## tetragonal LaGe₂TaO₈ in I-4m2
GW (G₀W₀@PBE) results
calculated band gap: 4.70 eV

## ScS, (001) film, about 8 Å thick, with In for the outermost Sc
PBE results
average DOS within approximately ±0.2 eV of the Fermi level: 0.921 states/eV per atom

## B1 AlN, substitutional In on the Al site, 1 in 16
PBE0@PBE results
calculated widest gap in the density of states around EF: 6.265 eV
calculated electronic gap between occupied and empty levels: 6.265 eV
measured: undoped AlN (P63mc): band gap = 5.9 eV

## cubic InSn in Pm-3m
PBE+D3 results
remark: doubtful
average DOS within approximately ±0.4 eV of the Fermi level: 0.558 states/eV per atom
alloy formation energy referenced to the Im-3m phases of indium and tin: -5.402 meV per atom

## monoclinic ordered Hf₀.₂₅Ti₀.₇₅O₂ in Cm, substitutional N on the O site (site 2 of 8), 12.5% N
HSE06+D3(BJ) results
calculated electronic gap between occupied and empty levels: 2.066 eV
total spin moment per cell: 1 Bohr magnetons
maximum site-projected spin moment: 0.574 Bohr magnetons

## 3R-NbS₂ in R3m, substitutional Sb on the Nb site, 25% Sb
GFN1-xTB (tight binding) results
remark: doubtful: it relaxed to a cell whose proportions differ from the given one's by over 8%
average DOS within approximately ±0.4 eV of the Fermi level: 0.710 states/eV per atom

## tetragonal ordered Sc₀.₅In₀.₅N in P4/mmm
LDA results
remark: doubtful
effective mass of electrons: 0.30 m_0

## Pd6Ge2Si in P-62m, (10-10) surface, 17.4 Å film
LDA results
calculated band gap: 0.00 eV

## monoclinic FeCoNi in P2/m
MACE-MPA-0 (machine-learned potential) results
bulk modulus: 173 GPa
measured: FeCoNi (alloy, Fm-3m): bulk modulus = 177 GPa (from single-crystal sound velocities)

## tetragonal Ge₂CO₂ in I-4m2
PBE+D3(BJ) results
G_Hill: 51.02 GPa
Young's modulus (Voigt–Reuss–Hill average): 121.7 GPa
second-order elastic constant C11: 318.5 GPa
second-order elastic constant C12: 4.97 GPa
second-order elastic constant C13: 33.28 GPa

## trigonal In₃GaTeSe₃ in P3m1, neutral missing Se atom (site 1 of 3), 32-atom cell
PBE+D3(BJ) results
mean radial shift ⟨Δr⟩ of the defect's first neighbours (negative if inward): -0.271 angstrom
largest displacement of a host atom: 0.274 angstrom

## rhombohedral double perovskite Ba₂BiTaO₆, neutral missing Ta atom, 40-atom cell, from the pure elements
PBEsol results
remark: doubtful: it includes the strain energy of another functional's geometry
E_form: 12.20 eV

## monoclinic GaAl₅PSb₃As₂ in Pm
PET-OMat-S (machine-learned potential) results
G_Hill: 33.08 GPa
Young's modulus (Voigt–Reuss–Hill average): 83.23 GPa
max. Γ phonon freq. (computed cell): 374.1 cm-1
alloy formation enthalpy from the Pm parent compounds GaAl₅PAs₅ and GaAl₅PSb₅: 23.83 meV per atom

## tetragonal In₃PSb₂ in I-4m2, (100)-oriented surface, 4.5 Å film
PBE results
E_surf: 0.32 J m-2

## tetragonal BaCu₂As₂ in I4/mmm, (101)-oriented surface, 7.9 Å film
r2SCAN results
mean distance to the closest neighbouring atom: 2.559 angstrom
slab thickness d between the centres of the outermost atoms: 6.650 angstrom
shortest interatomic contact: 2.330 angstrom

## trigonal PdNiP in P31m, neutral C interstitial, 27-atom cell, from the pure elements
PBEsol results
E_form: 4.16 eV

## rhombohedral In₇Te₁₀ in R32, neutral missing Te atom (site 5 of 5), 34-atom cell, In-rich
PW91 results
remark: doubtful: it includes the strain energy of another functional's geometry
E_form: 0.87 eV

## monoclinic Al₄In₂P₃As₃ in Cm
PET-OMat-S (machine-learned potential) results
atomic volume: 23.9 Å³/atom

## orthorhombic MgCd₂Te₃ in Imm2, (010)-oriented surface, 20.6 Å film
HSE06@PBE results
EA: 3.70 eV

## KYF₄, (11-20) film, about 8 Å thick (on the ordered crystal's own axes)
PBE results
EA: 1.23 eV

## monoclinic B₂NAs in Pm
PBEsol results
average DOS within approximately ±0.4 eV of the Fermi level: 0.138 states/eV per atom

## hexagonal WTaS₂Se₂ in P-6m2
PBE+D3(BJ) results
unit-cell parameter a: 3.284 angstrom
unit cell dimension c: 12.41 angstrom

## monoclinic Ge₂Sb₂Te₅ in Cm, (010)-oriented surface, 12.0 Å film
PBEsol results
mean distance to the closest neighbouring atom: 2.801 angstrom
slab thickness d between the centres of the outermost atoms: 9.554 angstrom
shortest interatomic contact: 2.737 angstrom

## hexagonal HfRe₂ in P6₃/mmc
MACE-MPA-0 (machine-learned potential) results
heat of formation: -0.40 eV atom⁻¹

## monoclinic In₃PAsSb in Cm, (010)-oriented surface, 8.7 Å film
HSE06 results
calculated band gap: 1.68 eV

## pyrite-type ZnS₂, (001)-oriented surface, 12.0 Å film
LDA results
ionisation energy: 5.37 eV

## orthorhombic ordered Sn₀.₅Ge₀.₅O₂ in Cmmm
PBEsol results
calculated widest gap in the density of states around EF: 0.929 eV
calculated electronic gap between occupied and empty levels: 0.929 eV

## B19′ NiTi, (010)-oriented surface, 11.9 Å film
PET-OMat-S (machine-learned potential) results
E_surf: 2.05 J m-2

## tetragonal TiCuAl₄ in P4/nmm, substitutional Zr on the Ti site, 1 in 4
LDA results
average DOS within approximately ±0.4 eV of the Fermi level: 0.691 states/eV per atom

## tetragonal Ti₂TaWN₂ in P4mm, (110)-oriented surface, 8.6 Å film
PBEsol results
mean distance to the closest neighbouring atom: 2.055 angstrom
slab thickness d between the centres of the outermost atoms: 6.890 angstrom
shortest interatomic contact: 1.951 angstrom

## rhombohedral LiCl in R-3m, neutral Cu interstitial, under +1% of biaxial strain in the (111) plane, 32-atom cell
RPBE results
total spin moment per cell: 1 Bohr magnetons
maximum site-projected spin moment: 0.175 Bohr magnetons

## rhombohedral Zn₂PI in R3m, (11-20)-oriented surface, 8.1 Å film
PBEsol results
mean distance to the closest neighbouring atom: 2.361 angstrom
slab thickness d between the centres of the outermost atoms: 6.652 angstrom
shortest interatomic contact: 2.227 angstrom